| Formula | Symmetry | Functional | Computed band gap [eV] | measured |
|---|---|---|---|---|
| tritin tetroxide (Sn3O4) | P21/c | QSGW | 3.59 | Sn3O4 (P21/c): band gap 2.61 eV (nanostructure, diffuse reflectance) |
| CaAsS3 | P21/c | an optimally tuned hybrid with spin-orbit coupling | 3.63 | - |
| Cs2CaCl4 | I4/mmm | r2SCAN+rVV10 | 5.75 | - |
| ZrRh15Co8S32 | Cm | HSE06 hybrid DFT | 0.00 | - |
| anatase (titania) | - | r2SCANh | 3.40 | band gap 3.2 eV (anatase, bulk) |
| InCuSeS | I212121 | DD-r2SCANH with spin-orbit coupling | 0.77 | InCuSeS (alloy, I-42d): band gap 1.2 eV |
| GaPd2 | Pnma | HSE06 hybrid DFT | 0.00 | - |
| Cs16IF15 | Fm-3m | HSE06 hybrid DFT | 6.64 | - |
| Cs2SiS3 | C2/m | evGW0 | 5.52 | - |
| MgNa4F6 | R-3c | HSE06 hybrid DFT | 8.50 | - |
| Ga2AgAsSe2 | Cc | HSE06 hybrid DFT | 1.07 | - |
| Ga2CaTe4 | I422 | HSE06 hybrid DFT | 0.75 | - |